At the PBE+U level, Mg1 O3 Zn2 in P3m1, no. 156 (+1.5% uniaxial strain along [0001]) shows a volume of 11.6 Å³/atom.
According to LAK, Be1 Te1 in F-43m, no. 216 has a volume of 23.4 Å³/atom.
According to PW91, Al1 N2 Sc1 in P3m1, no. 156 has a volume of 12.6 Å³/atom.
According to PBEsol, K7LiS4 in P-43m has a volume of 31.0 Å³/atom.
In experiments on YAg (Pm-3m), the volume is 23.70 Å³/atom (diffraction). According to r²SCAN+rVV10, CsCl-type YAg has a volume of 23.6 Å³/atom.
According to optB88-vdW, Mo1 Ru1 in P-6m2, no. 187 has a volume of 14.9 Å³/atom.
At the PBEsol level, K2WCl6 in Fm-3m shows a volume of 25.2 Å³/atom.
At the PET-MAD-S 1.6 (machine-learned potential) level, YAlN2 in P3m1 shows a volume of 14.3 Å³/atom.
Measurements on TaC (Fm-3m) find a volume of 11.04 Å³/atom (diffraction). At the PBEsol level, rock-salt TaC shows a volume of 10.9 Å³/atom.
Measurements on Al1 Cu1 (C2/m) find a volume of 14.03 Å³/atom (diffraction). At the MACE-MPA-0 (machine-learned potential) level, Al1 Cu1 in P4/nmm, no. 129 shows a volume of 13.8 Å³/atom.
According to PBE, W2BSi in P-6m2 has a volume of 13.1 Å³/atom.
According to PBE, As1 P1 Ta2 in Pc, no. 7 has a volume of 16.8 Å³/atom.
In the lab, Nb (Im-3m) at ambient pressure shows a volume of 18.07 Å³/atom (diffraction). At the EAM (force field) level, Nb (at 1.5 GPa) shows a volume of 17.9 Å³/atom.
According to LDA, half-Heusler TiNiGe in F-43m has a volume of 14.2 Å³/atom.
At the PET-OMAD-S (machine-learned potential) level, As1 Ga3 P2 in I-4m2, no. 119 shows a volume of 20.9 Å³/atom.
Measurements on SiO2 (P3221) find a volume of 12.57 Å³/atom (diffraction). At the PBEsol level, fluorite SiO2 shows a volume of 7.9 Å³/atom.
Measurements on unstrained SrF2 (Fm-3m) find a volume of 15.54 Å³/atom (diffraction). At the WC level, cubic SrF2 (+1.5% biaxial strain in the (110) plane) shows a volume of 16.2 Å³/atom.
At the PET-OMAD-S (machine-learned potential) level, BeAl2Rh3 in P-3m1 shows a volume of 12.3 Å³/atom.
Experimentally, Ba2 N2 Zn1 (I4/mmm) has a volume of 22.51 Å³/atom (diffraction). According to PET-OMat-S (machine-learned potential), Ba2 N2 Zn1 in I4/mmm, no. 139 has a volume of 23.2 Å³/atom.
At the PBE+D3(BJ) level, fluoroperovskite CsCaF3 shows a volume of 19.0 Å³/atom.
At the PET-OMAD-S (machine-learned potential) level, Be5 Co1 in F-43m, no. 216 shows a volume of 7.9 Å³/atom.
According to r²SCAN, Al2 As2 Ga1 Sb1 in I-4m2, no. 119 has a volume of 25.0 Å³/atom.
According to rSCAN, C2 Si1 Ti1 in P-4m2, no. 115 (-2% biaxial strain in the (110) plane) has a volume of 11.5 Å³/atom.
Experiment gives ZrSi2 (Cmcm) a volume of 16.79 Å³/atom (diffraction). At the PET-OMat-S (machine-learned potential) level, ZrSi2 in Fddd shows a volume of 16.7 Å³/atom.
According to PBEsol, Hf2 N2 S1 in P-3m1, no. 164 (at 9 GPa) has a volume of 13.3 Å³/atom.
In experiments on Bi (R-3m), the volume is 35.38 Å³/atom (diffraction). According to PBEsol, simple cubic Bi in Pm-3m, no. 221 has a volume of 33.4 Å³/atom.
Measurements on VH2 (Fm-3m) find a volume of 6.49 Å³/atom (diffraction). At the LDA level, gamma-VH2 shows a volume of 5.9 Å³/atom.
When LaC2 (I4/mmm) is measured, the volume is 16.95 Å³/atom (diffraction). According to PBE, tetragonal LaC2 has a volume of 17.1 Å³/atom.
In experiments on unstrained Al1 N1 (P63mc), the volume is 10.43 Å³/atom (diffraction). According to PBEsol, Al1 N1 (-1% biaxial strain in the (0001) plane) has a volume of 10.3 Å³/atom.
As measured, unstrained Ta (Im-3m) has a volume of 18.06 Å³/atom (diffraction). According to spline MEAM (force field), Ta in Im-3m, no. 229 (+0.5% biaxial strain in the (001) plane) has a volume of 18.4 Å³/atom.
In experiments on ZnO (P63mc) at ambient pressure, the volume is 11.80 Å³/atom (diffraction). At the PET-OMAD-S (machine-learned potential) level, zinc-blende ZnO (at 6 GPa) shows a volume of 11.3 Å³/atom.
According to PBEsol, Hg2STe in R3m has a volume of 29.9 Å³/atom.